Calculated properties

Within PET-OMAD-S (machine-learned potential), monoclinic ordered Mg0.2Zn0.8Te0.4Se0.6 (Cm, #8) is found to have a lowest optical phonon at the zone centre (negative if imaginary) of 42.02 cm⁻¹.
D019 Fe3Ga (P6_3/mmc, #194) (+0.8% (10-10) biaxial strain) was studied in PBEsol+DMFT, where its largest lasting moment of a d shell in the paramagnet equals 1.582 μB and its largest instantaneous moment of a d shell equals 2.230 μB.
tetragonal ordered Mg0.75Cd0.125Zn0.125S (P4/mmm, #123) was studied in MACE-MPA-0 (machine-learned potential), where its formation energy equals -1.19 eV/atom.
orthorhombic Lu3P6YZr2 (Amm2, #38) (+0.75% (010) biaxial strain) was studied in PET-OMAD-S (machine-learned potential), where its lowest optical phonon at the zone centre (negative if imaginary) equals 51.81 cm⁻¹.
Experiment gives unstrained NiTiO3 (R-3) an ordered moment of 2.25 μB (powder, for Ni, neutron diffraction). ilmenite NiTiO3 (R-3) (-1% uniaxial strain along [0001]) was studied in B3LYP (remark: not the ground state), where its largest spin moment on one atom equals 1.710 μB, its energy relative to the unstrained cell equals 0.769 meV/atom and its uniaxial stress, positive in tension equals -2.359 GPa.
Within PET-OMat-S (machine-learned potential), rhombohedral Cd6PbTe7 (R3m, #160) (remark: without LO-TO splitting) is found to have a highest zone-center phonon of 143 cm-1.
Within GGA-PBEsol, tetragonal CuPd3Sn2 (P4/mmm, #123) is found to have a density of states within about 0.2 eV of the Fermi level of 0.452 states/eV per atom, a shear modulus (Hill average) of 17.22 GPa, a Young's modulus (Hill average) of 49.67 GPa, an elastic constant C11 of 146.6 GPa, an elastic constant C12 of 141.6 GPa and an elastic constant C13 of 131.8 GPa.
Within GGA-PBEsol, BaMg5P4 (P-3m1) (+2.25% uniaxial strain along [1-100], other dimensions held) is found to have a lowest optical phonon at the zone centre (negative if imaginary) of 71.48 cm⁻¹, a mean electronic relative permittivity of 9.195 and a long-wavelength refractive index (mean over directions) of 3.032.